With SevenNet-l3i5 (machine-learned potential), we obtain for Al3N4Ti [Pm-3m] a heat of formation of -1.28 eV atom⁻¹.
Calculations on Al2O6SnSr [R32] with DFT-LDA (remark: doubtful: it includes the strain energy of another functional's geometry) yield a heat of formation of -2.82 eV atom⁻¹.
Calculations on HfZr3CN3 [Amm2] (-2.4% uniaxial strain along [001]) with PET-OMat-S (machine-learned potential) yield an average volume per atom of 12.1 Å³ per atom.
Calculations on hcp Fe [P6_3/mmc] with GGA-PBE yield a N(E) within ~0.2 eV of EF of 1.182 states/eV per atom and an average vF of 3.688 10⁵ m/s.
Calculations on O8SiSn3 [Cmmm] ((100) biaxial strain, ε = +3%) with GGA-PBE yield a longest O–neighbour distance in the first coordination sphere of 2.078 Å and a strain perpendicular to the (100) plane of -1.211 %.
With GGA-PBEsol, we obtain for HfO10Zr4 [R-3m] (under 8 GPa pressure) a lattice parameter a of 3.543 Å, a c of 43.40 Å, a crystal density of 7.427 g/cc, an average nearest-neighbor distance of 2.167 Å, a shortest Hf–neighbor distance in the first coordination shell of 2.157 Å and a longest Hf–neighbour distance in the first coordination sphere of 2.166 Å.
With GGA-PBEsol, we obtain for LaPd2 [P6/mmm] ((0001) biaxial strain, ε = -2%) an average volume per atom of 21.5 Å³ per atom.
Calculations on SSeSn [P1] with PBE+D3(BJ) yield an average volume per atom of 24.1 Å³ per atom.
With GGA-PBEsol, we obtain for LiNbO3 [C2/m] (uniaxially strained by -1.6% along [010]) (remark: doubtful) a reciprocal of the direction-averaged inverse hole effective mass of 1.464 m0.
Calculations on GeLiO5Ta [C2/c] (uniaxially strained by +2.4% along [010]) with HSE06@PBE yield a theoretical Eg of 5.78 eV.
With PET-MAD-S 1.6 (machine-learned potential), we obtain for InN3ScY [C2/m] an incompressibility of 174 GPa.
Calculations on Ba3HfO9Sn2 [P4/mmm] with MACE-MPA-0 (machine-learned potential) yield an incompressibility of 141 GPa.
In the lab, CrSb (P63/mmc) shows a volume of 19.88 Å³/atom (diffraction). With SevenNet-l3i5 (machine-learned potential), we obtain for NiAs-type CrSb an average volume per atom of 20.5 Å³ per atom.
With GGA-PBEsol, we obtain for CoNiSi4 [P4/mmm] (-1% biaxial strain in the (001) plane) an average volume per atom of 12.5 Å³ per atom.
With DFT-LDA, we obtain for GePb2Sn2 [Imm2] (remark: without LO-TO splitting) a highest optical phonon frequency at Γ of 202 1/cm.
Calculations on GaIn5Se4Te2 [P3m1] (uniaxially strained by +0.5% along [11-20]) with PBE+D3 (remark: doubtful: the gap is so narrow that the bands may be crossed or inverted) yield a theoretical minimum direct band gap of 0.167 eV.
With GFN1-xTB (tight binding), we obtain for Ga3InN4 [P3m1] an average volume per atom of 13.9 Å³ per atom.
With HSE06@PBE, we obtain for As2Ge2Te5 [P-3m1] (uniaxially strained by -1% along [11-20]) (remark: doubtful: the step to a band edge, which was taken from another method's bands, may not hold here) a theoretical minimum direct band gap of 0.582 eV.
In experiments on CSi (hexagonal (α), P63mc), the shear modulus is 168.3 GPa (293 K). In experiments on CSi (phase not stated), the Young's modulus is 450 GPa (bulk form). With GGA-PBE, we obtain for CSi [P-6m2] a Voigt–Reuss–Hill shear modulus of 157.9 GPa, an E_Hill of 371.8 GPa, an elastic constant C11 of 463.0 GPa, an elastic constant C12 of 83.04 GPa and an elastic constant C13 of 29.91 GPa.
Measurements on B2Ru (Pmmn) find a volume of 8.97 Å³/atom (diffraction). Calculations on orthorhombic B2Ru with optB88-vdW yield an average volume per atom of 9.1 Å³ per atom.
With GGA-PBEsol, we obtain for CrTiNbN3 [P3m1] (+2% biaxial strain in the (11-20) plane) a net spin moment of 0.39 μ_B/atom.
Calculations on NiPd [P-3m1] (uniaxially strained by -1.5% along [11-20], zero transverse strain) with GGA-PBE yield a net spin moment of 0.46 μ_B/atom.
Measurements on NbO4Y (C2/c) find a band gap of 4.1 eV. Calculations on NbO4Y [Cmmm] with HSE06@PBE yield a theoretical Eg of 4.23 eV.
Calculations on B2 TiRu [Pm-3m] (-1.6% biaxial strain in the (001) plane) with r²SCAN yield a N(E) within ~0.2 eV of EF of 0.228 states/eV per atom, an average vF of 7.591 10⁵ m/s, a strain energy of 13.11 meV/atom and a mean biaxial stress (tension positive) of -8.572 GPa.
With GGA-PBEsol, we obtain for HfNbNi2 [P4/mmm] a minimum optical phonon frequency ω_min at the Γ point (imaginary modes negative) of 93.56 1/cm.
With HSE, we obtain for NbO5Ta [I4mm] a theoretical minimum direct band gap of 2.653 eV.
Calculations on TlAlCO [P63mc] with GGA-PBEsol yield a heat of formation of -0.19 eV atom⁻¹.
With GGA-PBEsol, we obtain for CdPbSSe [R3m] a lattice parameter a of 4.076 Å, a c of 19.92 Å, a crystal density of 7.485 g/cc, an average nearest-neighbor distance of 2.815 Å, a shortest Se–neighbor distance in the first coordination shell of 2.837 Å and a longest Se–neighbour distance in the first coordination sphere of 3.008 Å.
With GGA-PBEsol, we obtain for Ba2O6PbZr [P4/mmm] a heat of formation of -2.59 eV atom⁻¹.
Calculations on an atomically thin sheet of InSe with r²SCAN yield a VBM depth below vacuum of 6.22 eV.
Calculations on Si2GeN4 [P1] (-0.5% uniaxial strain along [010]) with r²SCAN yield an average volume per atom of 11.0 Å³ per atom.
With GGA-PBE, we obtain for Sn5As3 [R3m] an average volume per atom of 26.1 Å³ per atom.